ZnIn2Se4 in Ama2, no. 40 by PBE+D3(BJ) → V/N 27 Å³ per atom; vs measured: ZnIn2Se4 (I-4): volume = 26.60 Å³/atom (diffraction)
SiGe in P3m1, no. 156, +2.4% uniaxial strain along [11-20] by PBEsol → V/N 22 Å³ per atom
CdIn4As4Te in R3m, no. 160 by r2SCAN → V/N 30 Å³ per atom
Ba2TiSnO6 in P4/mmm, no. 123, +1.5% biaxial strain in the (001) plane by PBE → V/N 14 Å³ per atom